First-principles data

crystal  symmetry  system  theory  remark  result  experiment
hexagonal WN  P6̄m2, #187  zirconium atom occupying a tungsten lattice site, 1 in every 18 substituted  HSE06  doubtful: this method may have relaxed the cell to another structure than the given one  density of states within about 0.4 eV of the Fermi level 0.359 states/eV per atom  -
ScPd2Pb  Fm-3m  -  r2SCAN  -  lattice constant a 6.647 Å; density 10.51 g/cm³; mean distance to the nearest neighbour 2.878 Å; shortest distance between two atoms 2.878 Å  a = 6.63 Å (powder X-ray diffraction)
monoclinic Ag₅Al₇  Pm, #6  platinum atom occupying a silver lattice site (site 4 of 5), 1 in every 10 substituted  vdW-DF3-opt2  -  density of states within about 0.4 eV of the Fermi level 0.318 states/eV per atom  -
HfRh2Al5  I4/mmm  -  r2SCAN  -  density of states within about 0.4 eV of the Fermi level 0.367 states/eV per atom  -
orthorhombic MoPt₂  Cmcm, #63  lead atom occupying a molybdenum lattice site, 1 in every 12 substituted  r2SCAN+SOC  -  density of states within about 0.4 eV of the Fermi level 0.589 states/eV per atom  -
orthorhombic Cd₃ZnSe₂Te₂  Pmm2, #25  neutral antisite zinc on the cadmium sublattice (site 3 of 3), calculated in a cell of 32 atoms  HSE06  -  mean outward shift of the defect site's first shell of neighbours -0.140 Å; largest shift of a host atom 0.145 Å  -
La2YLuO6  P21/c  Ba substituting for La, 1 in 8  PBEsol  -  lattice constant a 5.842 Å; lattice constant b 6.015 Å; lattice constant c 10.23 Å; mean distance from the doped site to its 6 nearest neighbours 2.744 Å; change in volume per atom 0.880 %  -
orthorhombic Ti₂NbRuAl₄  Pmmm, #47  -  r2SCAN  -  lattice constant a 3.941 Å; lattice constant b 3.973 Å; lattice constant c 7.911 Å  -
Mg5MnPt6  Immm  -  PBEsol  without LO-TO splitting  top optical phonon 342 cm⁻¹  -
RuPt8  I4/mmm  (110) surface, 11.7 Å film  r2SCAN+SOC  doubtful: it includes the strain energy of another functional's geometry  surface energy 1.9 J/m²  -
triclinic Bi₆S₁₁I  P1, #1  pair arrangement: intermediate  MS-PBEl  -  theoretical widest gap near the Fermi level 1.333 eV; theoretical gap between filled and empty levels 1.333 eV  -
cubic Ta₃In  Pm3̄n, #223  neutral antisite indium on the tantalum sublattice, calculated in a cell of 32 atoms  HISS  -  density of states within about 0.4 eV of the Fermi level 0.768 states/eV per atom  -
tetragonal MgCoNi₂N  P4/mmm, #123  -  r2SCAN  -  volume 11 Å³ per atom  -
orthorhombic La₅Ru₂Zn  Fmmm, #69  neutral zinc monovacancy, relative to the pure elements, supercell of 32 atoms  HSE06  doubtful: it includes the strain energy of another functional's geometry  defect formation energy 0.9 eV  -
cubic ScTiIrCo  F4̄3m, #216  neutral iridium monovacancy, calculated in a cell of 32 atoms  r2SCAN  -  density of states within about 0.4 eV of the Fermi level 0.442 states/eV per atom; spin polarisation near the Fermi level 46.96 %; net spin moment of the cell 5.406 μB; largest spin moment on one atom 1.549 μB  -
triclinic GaB₄As₃PSb  P1, #1  -  HSE06  -  mean distance from As to its 3 nearest neighbours 2.090 Å  -
NaSO4  P-1  (001) surface, 11.5 Å film  PBEsol  -  surface energy 0.2 J/m²  -
ZrNi2Si2  I4/mmm  Mg substituting for Ni, 1 in 10  optB88-vdW  doubtful: it includes the strain energy of another functional's geometry  substitution energy 1.5 eV  -
Ge3Si3N8  R3  In substituting for Ge, 1 in 6  N12  -  net spin moment of the cell 1 μB; largest spin moment on one atom 0.408 μB  -
orthorhombic Mg₅AgZn₂  Fmmm, #69  aluminum atom occupying a zinc lattice site, 1 in every 8 substituted  r2SCAN+SOC  -  density of states within about 0.4 eV of the Fermi level 0.316 states/eV per atom  -
rhombohedral V₂WMo₂  R3̄m, #166  -  PET-OMAD-S (machine-learned potential)  -  energy of formation -0.1 eV per atom  -
W2ReS3Se3  Cm  sheet, 1 layer  rVV10  doubtful  work function 4.0 eV  -
rhombohedral Ta₃Nb₃Mo₂  R3̄m, #166  -  LDA  doubtful: it includes the strain energy of another functional's geometry  energy of mixing from Ta3Mo5 and Ta3Nb5 in the Im-3m structure 11.26 meV/atom  -
tetragonal Zr₄Zn₃Al(110) slab  P4/mmm, #123  d_slab = 6.5 Å  r2SCAN  -  work function 3.9 eV  -
alpha-Al₂O₃  -  gold atom occupying an aluminum lattice site, 1 in every 16 substituted  PBEsol  -  theoretical widest gap near the Fermi level 2.846 eV; theoretical gap between filled and empty levels 0.686 eV  undoped Al2O3 (α, R-3c): band gap 8.8 eV (direct)
stannite Cu₂HgSiTe₄  -  silver atom occupying a silicon lattice site, 1 in every 5 substituted  r2SCAN  -  lattice constant a 6.132 Å; lattice constant c 11.98 Å; mean distance from the doped site to its 4 nearest neighbours 2.714 Å; change in volume per atom 0.561 %  -
tetragonal Fe₉Se₄S₄  I4/mmm, #139  -  PBEsol  doubtful  density 6.410 g/cm³; mean distance to the nearest neighbour 2.188 Å; lattice constant a 7.175 Å; lattice constant c 9.528 Å; mean distance from Se to its 4 nearest neighbours 2.319 Å; mean distance from S to its 4 nearest neighbours 2.161 Å  -
rhombohedral MgAgCl₃  R3̄, #148  neutral chlorine monovacancy, relative to the pure elements, supercell of 40 atoms  r2SCAN  -  defect formation energy 3.6 eV  -
hexagonal Ba₄SrInAl₅  P6̄m2, #187  lanthanum atom occupying a barium lattice site (14-fold site), 1 in every 12 substituted  vdW-DF3-opt2  -  density of states within about 0.4 eV of the Fermi level 0.663 states/eV per atom  -
rhombohedral FeCo₃Si₄  R3, #146  arsenic atom occupying a silicon lattice site (next to 6 Co, 1 Fe and 6 Si), 1 in every 16 substituted  HSE06  doubtful  substitution energy 1.3 eV  -
tetragonal SiS2  I-42d  Ru substituting for Si, 1 in 8  r2SCAN  -  lattice constant a 5.547 Å; lattice constant c 8.789 Å; mean distance from the doped site to its 4 nearest neighbours 2.213 Å; change in volume per atom 1.207 %  -
monoclinic CaAl₂O₄  P2₁/m, #11  mercury atom occupying an aluminum lattice site (site 2 of 2), 1 in every 16 substituted  r2SCAN  -  net spin moment of the cell 1 μB; largest spin moment on one atom 0.259 μB  -